DFT results

Q: What does r²SCAN+D3(BJ)-ATM give for HfO2 (Pmn21) (+3.38% shear strain between [100] and [010]) (remark: without LO-TO splitting)?
A: The highest zone-center phonon frequency is 697 cm⁻¹.
Measurements on unstrained HfO2 (P21/c) find a highest zone-centre phonon of 773 cm⁻¹ (Raman scattering).

Task: estimate the DFT-PBEsol result for naquite (iron monosilicide) (biaxially strained by +2% in the (001) plane) (remark: without LO-TO splitting).
Answer: highest zone-center phonon frequency 467 cm⁻¹
In the lab, unstrained FeSi (cubic B20, P213) shows a highest zone-centre phonon of 436 cm⁻¹ (Raman scattering).

Q: What does PET-OMat-S (machine-learned potential) give for Al5 As5 Ga2 P2 (R3m) (remark: without LO-TO splitting)?
A: The highest zone-center phonon frequency is 429 cm⁻¹.

Task: estimate the DFT-r2SCAN result for Au2 In4 Pd1 (R$\bar{3}$m) (remark: without LO-TO splitting).
Answer: highest zone-center phonon frequency 176 cm⁻¹

Q: What does MACE-MPA-0 (machine-learned potential) give for Lu3O4Br (P4/mmm) (remark: without LO-TO splitting)?
A: The highest zone-center phonon frequency is 536 cm⁻¹.

Q: What does PET-MAD-S 1.6+D3(BJ) (machine-learned potential) give for Br1 Ir1 Te1 (P3m1) (remark: without LO-TO splitting)?
A: The highest zone-center phonon frequency is 223 cm⁻¹.

Q: What does DFT-PBEsol give for ZnYScSSe3 (P1) (on the lattice of ZnScInSSe3) (remark: without LO-TO splitting)?
A: The highest zone-center phonon frequency is 345 cm⁻¹.

Q: What does MACE-MPA-0 (machine-learned potential) give for Cu1 Ni1 Ti1 (I4mm) (remark: without LO-TO splitting)?
A: The highest zone-center phonon frequency is 271 cm⁻¹.

Q: What does DFT-PBEsol give for Al2 N1 P1 (P3m1) (biaxially strained by -1% in the (0001) plane) (remark: without LO-TO splitting)?
A: The highest zone-center phonon frequency is 718 cm⁻¹.

Q: What does DFT-PBEsol give for chalcostibite CuSbS2 (Pnma) (-0.8% biaxial strain in the (001) plane) (remark: without LO-TO splitting)?
A: The highest zone-center phonon frequency is 347 cm⁻¹.
In the lab, CuSbS2 (chalcostibite, Pnma) shows a highest zone-centre phonon of 335 cm⁻¹ (film, Raman).

Q: What does PET-OMAD-S (machine-learned potential) give for LaSr4 (R-3m) (remark: without LO-TO splitting)?
A: The highest zone-center phonon frequency is 114 cm⁻¹.

Q: What does EAM (force field) give for Al1 Au1 (Pm$\bar{3}$m) (remark: without LO-TO splitting)?
A: The highest zone-center phonon frequency is 191 cm⁻¹.

Q: What does r²SCAN+D3(BJ) give for Br1 I2 (C2) (uniaxial ε_[010] = +3%, ε$_⊥$ = 0) (remark: without LO-TO splitting)?
A: The highest zone-center phonon frequency is 166 cm⁻¹.

Q: What does PET-OMat-S (machine-learned potential) give for ordered In$_{0.5}$Ga$_{0.5}$P$_{0.5}$Sb$_{0.5}$ (R3m) (remark: without LO-TO splitting)?
A: The highest zone-center phonon frequency is 304 cm⁻¹.

Task: estimate the PET-OMAD-S (machine-learned potential) result for C1 Hf2 (Fd$\bar{3}$m) (remark: without LO-TO splitting).
Answer: highest zone-center phonon frequency 637 cm⁻¹

Q: What does DFT-r2SCAN give for Al3 As1 In1 N3 (R3m) (biaxially strained by +0.75% in the (0001) plane) (remark: doubtful: the k-mesh, or the interpolation on it, may be too coarse; without LO-TO splitting)?
A: The highest zone-center phonon frequency is 726 cm⁻¹.